compound & space group & system & method & remark & result & expt. \\
\hline
Pd2CuSn4 & R-3m & at 2 GPa & PBEsol & - & atomic volume 20.0 Å^3/atom & - \\
rhombohedral BaTiO3 & R3m & +1% biaxial strain in the (10-10) plane & rigid-ion Morse (force field) & doubtful & elastic strain energy 2.441 meV atom⁻¹; direction-averaged in-plane stress σ$_{ip}$ (positive for tension) 3.018 GPa & - \\
ScZnGaAl & Pmmm, No. 47 & - & HISS & - & lowest zone-center optical phonon frequency (negative if imaginary) 128.9 cm⁻¹ & - \\
CuInC4N4 & P-43m & - & r2SCAN & - & atomic volume 22.1 Å^3/atom & - \\
RbYS2 & P-3m1 & - & HSE06 & - & theoretical E$_{gap}$ 3.43 eV & RbYS2 (R-3m): band gap 4.04 eV (doped, band edge in photoluminescence excitation) \\
Sr$_{2}$Ca$_{2}$Mg$_{2}$Sb$_{2}$AsP & Cm, No. 8 & - & PBEsol & - & longitudinal wave speed c$_{L}$ in a polycrystal 4.386 km s⁻¹; polycrystalline shear wave velocity 2.586 km s⁻¹; Θ$_{D}$ (elastic) 281.8 K & - \\
BaZrF6 & Fm-3m & - & r2SCAN & doubtful: two programs disagree under PBEsol & electron effective mass 3.05 m0 & - \\
SnSi$_{4}$C$_{5}$ & Imm2, No. 44 & - & HSE06 & - & electron effective mass 0.29 m0 & - \\
HfTiC & Fmmm & - & HSE06 & - & lowest zone-center optical phonon frequency (negative if imaginary) 16.22 cm⁻¹ & - \\
RuPtCuAl$_{3}$ & I4/mmm, No. 139 & - & LAK & doubtful: it includes the strain energy of another functional's geometry & enthalpy of formation -0.73 eV/atom & - \\
BaAlIn$_{2}$Ge & Imm2, No. 44 & - & HSE06 & - & atomic volume 26.8 Å^3/atom & - \\
WCuSe$_{2}$ & P6$_{3}$mc, No. 186 & - & PBEsol & - & enthalpy of formation -0.04 eV/atom & - \\
Ag$_{2}$HgBr$_{2}$I$_{2}$ & P1, No. 1 & (010) biaxial strain, ε = -0.75% & r2SCAN & - & lowest zone-center optical phonon frequency (negative if imaginary) 20.41 cm⁻¹; ε$_{∞}$ (isotropic average) 4.609; long-wavelength index of refraction (isotropic average) 2.147 & - \\
KMgAuSe$_{2}$ & P2/c, No. 13 & - & optB88-vdW & - & electron effective mass 0.35 m0 & - \\
Eu$_{4}$STe$_{3}$ & C2/m, No. 12 & - & HSE06 & - & largest atomic spin magnetic moment 6.962 μB & - \\
AlVO$_{4}$ & F$\bar{4}$3m, No. 216 & - & r2SCAN & without LO-TO splitting & maximum zone-center phonon frequency (no LO-TO splitting) 1055 cm⁻¹ & - \\
Rb$_{2}$LiIrBr$_{6}$ & P$\bar{3}$m1, No. 164 & (11$\bar{2}$0) biaxial strain, ε = +1.2% & PBEsol & - & atomic volume 30.1 Å^3/atom & - \\
Rb2PoCl6 & Fm-3m & - & PBEsol+SOC & - & lowest zone-center optical phonon frequency (negative if imaginary) -31.37 cm⁻¹ & - \\
SnPt$_{2}$S$_{4}$Se$_{2}$ & P3m1, No. 156 & - & rVV10 & - & enthalpy of formation -0.40 eV/atom & - \\
C15 NbCr$_{2}$ & - & (001) biaxial strain, ε = +0.5% & HISS & - & lowest zone-center optical phonon frequency (negative if imaginary) 203.7 cm⁻¹ & - \\
Y$_{2}$Sc$_{2}$As$_{3}$S & Cmmm, No. 65 & - & HISS & - & DOS near E$_{F}$ (about ±0.4 eV) 0.210 states/eV per atom; highest Gamma-point phonon wavenumber of the calculated cell 315.7 cm⁻¹; alloy formation enthalpy from the Cmmm parent compounds Sc$_{4}$As$_{3}$S and Y$_{4}$As$_{3}$S 60.17 meV atom⁻¹ & - \\
TiVSn2O8 & Immm & - & HSE06 & - & average distance d$_{avg}$ from Ti to the 6 nearest atoms 1.957 angstrom & - \\
BeCd$_{3}$STe$_{3}$ & R3m, No. 160 & - & PBEsol & - & compression modulus 48 GPa & - \\
NaMgBN$_{2}$ & I$\bar{4}$m2, No. 119 & - & r2SCAN & - & cell parameter a 4.081 angstrom; c lattice constant 8.852 angstrom; mass density 1.940 g cm⁻³; average nearest-neighbor distance ⟨d$_{NN}$⟩ 1.692 angstrom; average distance d$_{avg}$ from Na to the 4 nearest atoms 2.220 angstrom & - \\